SrFe(PO4)F2 (space group P21/c)
functional: r²SCAN+U
highest lattice vibrational frequency: 1153 cm⁻¹
DOS-weighted average phonon frequency ωav: 402 cm⁻¹
Debye temperature θD from the average phonon frequency: 772 K
widest phononic band gap: 284 cm⁻¹
vibrational zero-point energy: 74.8 meV atom⁻¹
gravimetric heat capacity at constant volume (298 K): 0.592 kJ/(kg K)

CaCuMg30O32 (space group P4/mmm)
functional: r2SCAN
highest lattice vibrational frequency: 705 cm⁻¹
highest LO phonon frequency at Γ: 696 cm⁻¹
DOS-weighted average phonon frequency ωav: 391 cm⁻¹
Debye temperature θD from the average phonon frequency: 751 K
widest phononic band gap: 7 cm⁻¹
vibrational zero-point energy: 72.8 meV atom⁻¹

KEu2I5 (space group P21/c)
functional: r²SCAN+rVV10
highest lattice vibrational frequency: 132 cm⁻¹
highest LO phonon frequency at Γ: 132 cm⁻¹
DOS-weighted average phonon frequency ωav: 74 cm⁻¹
Debye temperature θD from the average phonon frequency: 142 K
widest phononic band gap: 0 cm⁻¹
vibrational zero-point energy: 13.7 meV atom⁻¹

olivine Fe2GeS4
functional: r2SCAN
highest lattice vibrational frequency: 425 cm⁻¹
highest LO phonon frequency at Γ: 425 cm⁻¹
DOS-weighted average phonon frequency ωav: 210 cm⁻¹
Debye temperature θD from the average phonon frequency: 404 K
widest phononic band gap: 44 cm⁻¹
vibrational zero-point energy: 39.1 meV atom⁻¹

BaCo4InO7 (space group P1)
functional: r²SCAN+U
highest lattice vibrational frequency: 657 cm⁻¹
highest LO phonon frequency at Γ: 650 cm⁻¹
DOS-weighted average phonon frequency ωav: 302 cm⁻¹
Debye temperature θD from the average phonon frequency: 579 K
widest phononic band gap: 82 cm⁻¹
vibrational zero-point energy: 56.1 meV atom⁻¹

NiGa2Se4 (space group P-3m1)
functional: r²SCAN+rVV10
highest lattice vibrational frequency: 316 cm⁻¹
DOS-weighted average phonon frequency ωav: 163 cm⁻¹
Debye temperature θD from the average phonon frequency: 314 K
widest phononic band gap: 33 cm⁻¹
vibrational zero-point energy: 30.4 meV atom⁻¹
gravimetric heat capacity at constant volume (298 K): 0.320 kJ/(kg K)

BaSrAgBi (space group F-43m)
functional: r²SCAN+rVV10
highest lattice vibrational frequency: 123 cm⁻¹
highest LO phonon frequency at Γ: 109 cm⁻¹
DOS-weighted average phonon frequency ωav: 70 cm⁻¹
Debye temperature θD from the average phonon frequency: 134 K
widest phononic band gap: 0 cm⁻¹
vibrational zero-point energy: 13.0 meV atom⁻¹

Sr2GeO4 (space group Ama2)
functional: r2SCAN
highest lattice vibrational frequency: 768 cm⁻¹
highest LO phonon frequency at Γ: 768 cm⁻¹
DOS-weighted average phonon frequency ωav: 313 cm⁻¹
Debye temperature θD from the average phonon frequency: 600 K
widest phononic band gap: 178 cm⁻¹
vibrational zero-point energy: 58.2 meV atom⁻¹

ordered CuInTe1.5S0.5 (space group C2)
functional: r²SCAN+rVV10
highest lattice vibrational frequency: 297 cm⁻¹
highest LO phonon frequency at Γ: 297 cm⁻¹
DOS-weighted average phonon frequency ωav: 134 cm⁻¹
Debye temperature θD from the average phonon frequency: 258 K
widest phononic band gap: 87 cm⁻¹
vibrational zero-point energy: 25.0 meV atom⁻¹

LiZnN (space group F-43m)
functional: r2SCAN
highest lattice vibrational frequency: 614 cm⁻¹
highest LO phonon frequency at Γ: 614 cm⁻¹
DOS-weighted average phonon frequency ωav: 364 cm⁻¹
Debye temperature θD from the average phonon frequency: 699 K
widest phononic band gap: 118 cm⁻¹
vibrational zero-point energy: 67.7 meV atom⁻¹

enargite-type Cu3PS4
functional: r2SCAN
highest lattice vibrational frequency: 509 cm⁻¹
highest LO phonon frequency at Γ: 506 cm⁻¹
DOS-weighted average phonon frequency ωav: 230 cm⁻¹
Debye temperature θD from the average phonon frequency: 442 K
widest phononic band gap: 79 cm⁻¹
vibrational zero-point energy: 42.8 meV atom⁻¹

PS2F (space group Pnna)
functional: r²SCAN+rVV10
highest lattice vibrational frequency: 822 cm⁻¹
highest LO phonon frequency at Γ: 822 cm⁻¹
DOS-weighted average phonon frequency ωav: 321 cm⁻¹
Debye temperature θD from the average phonon frequency: 617 K
widest phononic band gap: 130 cm⁻¹
vibrational zero-point energy: 59.8 meV atom⁻¹

Ba6Ni7F26 (space group Immm)
functional: r²SCAN+U
remark: has imaginary modes
highest lattice vibrational frequency: 513 cm⁻¹

Fe3Al2Si3 (space group P-1)
functional: r2SCAN
highest lattice vibrational frequency: 601 cm⁻¹
DOS-weighted average phonon frequency ωav: 313 cm⁻¹
Debye temperature θD from the average phonon frequency: 600 K
widest phononic band gap: 0 cm⁻¹
vibrational zero-point energy: 58.1 meV atom⁻¹
gravimetric heat capacity at constant volume (298 K): 0.535 kJ/(kg K)
experimental value: Debye temperature = 640 K (polycrystal, 98% dense, from elastic constants, from ultrasonic sound velocities)

BaGd2ZnO5 (space group Pnma)
functional: r2SCAN
highest lattice vibrational frequency: 599 cm⁻¹
DOS-weighted average phonon frequency ωav: 263 cm⁻¹
Debye temperature θD from the average phonon frequency: 505 K
widest phononic band gap: 0 cm⁻¹
vibrational zero-point energy: 49.0 meV atom⁻¹
gravimetric heat capacity at constant volume (298 K): 0.321 kJ/(kg K)

MgNiF6 (space group R-3)
functional: r²SCAN+U
highest lattice vibrational frequency: 715 cm⁻¹
highest LO phonon frequency at Γ: 715 cm⁻¹
DOS-weighted average phonon frequency ωav: 348 cm⁻¹
Debye temperature θD from the average phonon frequency: 668 K
widest phononic band gap: 113 cm⁻¹
vibrational zero-point energy: 64.8 meV atom⁻¹

SrGeN2 (space group C2/c)
functional: r2SCAN
highest lattice vibrational frequency: 786 cm⁻¹
highest LO phonon frequency at Γ: 786 cm⁻¹
DOS-weighted average phonon frequency ωav: 355 cm⁻¹
Debye temperature θD from the average phonon frequency: 681 K
widest phononic band gap: 54 cm⁻¹
vibrational zero-point energy: 66.0 meV atom⁻¹

stannite Cu2HgSnSe4
functional: r2SCAN
remark: may be too low, without LO-TO splitting
highest lattice vibrational frequency: 234 cm⁻¹

VO2 (space group C2/m)
functional: r²SCAN+U
highest lattice vibrational frequency: 867 cm⁻¹
highest LO phonon frequency at Γ: 813 cm⁻¹
DOS-weighted average phonon frequency ωav: 410 cm⁻¹
Debye temperature θD from the average phonon frequency: 787 K
widest phononic band gap: 0 cm⁻¹
vibrational zero-point energy: 76.3 meV atom⁻¹
experimental value: VO2 (P21/c): Debye temperature = 700 K (calorimetric, from heat capacity at 50-100 K, vacuum adiabatic calorimetry)

LiCoPO4 (space group C2/c)
functional: r²SCAN+U
highest lattice vibrational frequency: 1155 cm⁻¹
highest LO phonon frequency at Γ: 1155 cm⁻¹
DOS-weighted average phonon frequency ωav: 466 cm⁻¹
Debye temperature θD from the average phonon frequency: 894 K
widest phononic band gap: 259 cm⁻¹
vibrational zero-point energy: 86.7 meV atom⁻¹

Sc3GaC (space group Pm-3m)
functional: r2SCAN
remark: may be too low, without LO-TO splitting
highest lattice vibrational frequency: 602 cm⁻¹

Rb4CuSi2O7 (space group P-1)
functional: r2SCAN
highest lattice vibrational frequency: 1058 cm⁻¹
highest LO phonon frequency at Γ: 1058 cm⁻¹
DOS-weighted average phonon frequency ωav: 342 cm⁻¹
Debye temperature θD from the average phonon frequency: 657 K
widest phononic band gap: 184 cm⁻¹
vibrational zero-point energy: 63.7 meV atom⁻¹

AgInSe2 (space group R3m)
functional: r²SCAN+rVV10
remark: has imaginary modes; may be too low, without LO-TO splitting
highest lattice vibrational frequency: 234 cm⁻¹

BiGa2S4 (space group P4/nnc)
functional: r2SCAN
highest lattice vibrational frequency: 400 cm⁻¹
DOS-weighted average phonon frequency ωav: 204 cm⁻¹
Debye temperature θD from the average phonon frequency: 391 K
widest phononic band gap: 52 cm⁻¹
vibrational zero-point energy: 37.9 meV atom⁻¹
gravimetric heat capacity at constant volume (298 K): 0.332 kJ/(kg K)

SrNb2O6 (space group C2/m)
functional: r2SCAN
highest lattice vibrational frequency: 893 cm⁻¹
highest LO phonon frequency at Γ: 893 cm⁻¹
DOS-weighted average phonon frequency ωav: 361 cm⁻¹
Debye temperature θD from the average phonon frequency: 692 K
widest phononic band gap: 0 cm⁻¹
vibrational zero-point energy: 67.1 meV atom⁻¹

MgTi2O5 (space group Cmc21)
functional: r2SCAN
highest lattice vibrational frequency: 888 cm⁻¹
highest LO phonon frequency at Γ: 888 cm⁻¹
DOS-weighted average phonon frequency ωav: 397 cm⁻¹
Debye temperature θD from the average phonon frequency: 762 K
widest phononic band gap: 20 cm⁻¹
vibrational zero-point energy: 73.9 meV atom⁻¹

Mn3CrS6 (space group R-3)
functional: r2SCAN
highest lattice vibrational frequency: 332 cm⁻¹
DOS-weighted average phonon frequency ωav: 206 cm⁻¹
Debye temperature θD from the average phonon frequency: 395 K
widest phononic band gap: 0 cm⁻¹
vibrational zero-point energy: 38.3 meV atom⁻¹
gravimetric heat capacity at constant volume (298 K): 0.556 kJ/(kg K)

C15 YFe2 (space group Fd-3m)
functional: r2SCAN
highest lattice vibrational frequency: 207 cm⁻¹
DOS-weighted average phonon frequency ωav: 157 cm⁻¹
Debye temperature θD from the average phonon frequency: 300 K
widest phononic band gap: 0 cm⁻¹
vibrational zero-point energy: 29.1 meV atom⁻¹
gravimetric heat capacity at constant volume (298 K): 0.355 kJ/(kg K)
experimental value: Debye temperature = 350 K (crystalline, Debye fit to recoilless fraction and centre shift, Mössbauer spectroscopy)

ScAlTeO6 (space group P-31c)
functional: r2SCAN
highest lattice vibrational frequency: 799 cm⁻¹
highest LO phonon frequency at Γ: 799 cm⁻¹
DOS-weighted average phonon frequency ωav: 435 cm⁻¹
Debye temperature θD from the average phonon frequency: 834 K
widest phononic band gap: 38 cm⁻¹
vibrational zero-point energy: 80.9 meV atom⁻¹

BaTiTeO6 (space group P-31c)
functional: r2SCAN
highest lattice vibrational frequency: 723 cm⁻¹
highest LO phonon frequency at Γ: 723 cm⁻¹
DOS-weighted average phonon frequency ωav: 371 cm⁻¹
Debye temperature θD from the average phonon frequency: 711 K
widest phononic band gap: 37 cm⁻¹
vibrational zero-point energy: 68.9 meV atom⁻¹

Tm(SeO3)F (space group P21/c)
functional: r2SCAN
highest lattice vibrational frequency: 877 cm⁻¹
highest LO phonon frequency at Γ: 877 cm⁻¹
DOS-weighted average phonon frequency ωav: 336 cm⁻¹
Debye temperature θD from the average phonon frequency: 645 K
widest phononic band gap: 107 cm⁻¹
vibrational zero-point energy: 62.5 meV atom⁻¹

CuRhSnS4 (space group Imma)
functional: r2SCAN
highest lattice vibrational frequency: 386 cm⁻¹
DOS-weighted average phonon frequency ωav: 229 cm⁻¹
Debye temperature θD from the average phonon frequency: 439 K
widest phononic band gap: 0 cm⁻¹
vibrational zero-point energy: 42.6 meV atom⁻¹
gravimetric heat capacity at constant volume (298 K): 0.376 kJ/(kg K)